ZrMoS4 (Pmmn, no. 59) (+3.6% uniaxial strain parallel to [100]) was studied in OFR2, where its theoretical energy band gap equals 0.00 eV. HfCu6Ga (P4/mmm) (on the lattice of HfRh6Ga) was studied in DFT (r2SCAN), where its density of states N(E) averaged over approximately EF ± 0.2 eV equals 0.570 states/eV per atom. Within HSEsol, Ba5Ta4O15 (P-3m1) (+3% biaxial strain in the (0001) plane, other dimensions held) is found to have a theoretical energy band gap of 4.33 eV. When unstrained Ba5Ta4O15 (P-3m1) is measured, the band gap is 3.98 eV (powder, UV-vis diffuse reflectance). Within rVV10, Ge2S3 (R-3, no. 148) (-1% uniaxial strain parallel to [0001]) is found to have an average volume per atom of 21.6 Å^3/atom. Bi2O2Se (I4/mmm, no. 139) (pressurized to 7.5 GPa) was studied in GLLB-SC, where its theoretical minimum direct band gap equals 2.412 eV. ilmenite TiFeO3 (R-3) was studied in DFT (r2SCAN), where its maximum site-projected spin moment equals 3.627 μB. Experiment gives TiFeO3 (R-3) an ordered moment of 4 μB (for Fe, approximate, neutron diffraction). Mo2RuCu (P4mm, no. 99) was studied in hybrid DFT (HSE06), where its density of states N(E) averaged over approximately EF ± 0.2 eV equals 0.668 states/eV per atom and its mean Fermi velocity ⟨vF⟩ equals 3.632 10⁵ m/s. Within PET-MAD-S 1.6 (machine-learned potential), TiSi4C5 (P3m1, no. 156) is found to have a single-crystal elastic constant C44 of 85.82 GPa, a Voigt-Reuss-Hill Poisson ratio ν_VRH of 0.235, a polycrystalline longitudinal elastic wave velocity vl of 10.44 km/s, a speed of sound (shear waves, polycrystal) of 6.147 km/s and a Debye temperature ΘD from the average sound velocity of 915.0 K.